Calculated properties

cubic CaSiO3 perovskite [Pm-3m], palladium replacing silicon, with 7.14% palladium
functional: HSE06
remark: doubtful: the cells may differ in a second way, such as a distortion that only some of them made, so their differences needn't come from the stated change
theoretical largest gap near EF: 3.379 eV
theoretical gap between the highest occupied and lowest unoccupied levels: 3.379 eV

Cs4Cu2SbBi [Amm2], zinc replacing copper, 1 in every 8 substituted
functional: HLE16
theoretical largest gap near EF: 0.741 eV
theoretical gap between the highest occupied and lowest unoccupied levels: 0.680 eV

Sb2Se2Te [R-3m], lutetium replacing antimony, 1 in every 14 substituted
functional: r2SCAN+D3(BJ)
theoretical largest gap near EF: 0.813 eV
theoretical gap between the highest occupied and lowest unoccupied levels: 0.813 eV

rhombohedral InSe, palladium replacing selenium (site 1 of 2), with 7.14% palladium
functional: HSE06
theoretical largest gap near EF: 1.452 eV
theoretical gap between the highest occupied and lowest unoccupied levels: 1.452 eV
measured: undoped InSe (R3m): band gap 1.26 eV (300 K, Photoluminescence)

Cd3HgZn3S7 [R3m], neutral cadmium-on-zinc antisite (site 3 of 3), calculated in a cell of 42 atoms
functional: HISS
theoretical largest gap near EF: 2.093 eV
theoretical gap between the highest occupied and lowest unoccupied levels: 2.093 eV

SnGaF5 [C2/c]
functional: MN15
theoretical largest gap near EF: 6.682 eV
theoretical gap between the highest occupied and lowest unoccupied levels: 6.682 eV

kesterite Cu2ZnSnSe4 [I-4]
functional: r2SCANh
remark: doubtful
theoretical largest gap near EF: 0.742 eV
measured: band gap 1.05 eV (kesterite, direct, at zone centre, diffuse reflectance and transmission)

CaV2O5 [Pmmn], indium replacing calcium, 1 in every 4 substituted
functional: HSE06
theoretical largest gap near EF: 1.538 eV
theoretical gap between the highest occupied and lowest unoccupied levels: 0.711 eV
cell spin magnetic moment: 1 Bohr magnetons
maximum site-projected spin moment: 0.784 Bohr magnetons

Y3In3Ga2N8 [Pm]
functional: HSE06
theoretical largest gap near EF: 1.746 eV
theoretical gap between the highest occupied and lowest unoccupied levels: 1.746 eV

Sr3NBi [P63/mmc]
functional: r2SCAN+D3(BJ)
theoretical largest gap near EF: 0.820 eV
theoretical gap between the highest occupied and lowest unoccupied levels: 0.820 eV
measured: Sr3NBi (Pm-3m): band gap 0.89 eV (powder, diffuse reflectance)

In4P3As [Pmm2], tin replacing arsenic, 1 in every 4 substituted
functional: r2SCAN
theoretical largest gap near EF: 0.375 eV
theoretical gap between the highest occupied and lowest unoccupied levels: 0.000 eV

CsPbBr3 [R-3c]
functional: DSH
theoretical largest gap near EF: 3.198 eV
theoretical gap between the highest occupied and lowest unoccupied levels: 3.198 eV

BaMg2S3 [Immm], neutral barium vacancy defect, calculated in a cell of 30 atoms
functional: B3LYP
theoretical largest gap near EF: 3.328 eV
maximum site-projected spin moment: 0.263 Bohr magnetons

CaBiS2Cl [C2/m], germanium replacing bismuth, 1 in every 6 substituted
functional: RS-DDH
remark: doubtful
theoretical largest gap near EF: 1.648 eV

RbCdCO3F [P-6c2], cesium replacing rubidium, 1 in every 6 substituted
functional: HSE06
theoretical largest gap near EF: 4.987 eV
theoretical gap between the highest occupied and lowest unoccupied levels: 4.987 eV
measured: undoped RbCdCO3F (P-6c2): band gap 5.05 eV (powder, 295 K, UV-vis diffuse reflectance)

SrCuF4 [I4/mcm]
functional: AM05
theoretical largest gap near EF: 3.922 eV
theoretical gap between the highest occupied and lowest unoccupied levels: 0.000 eV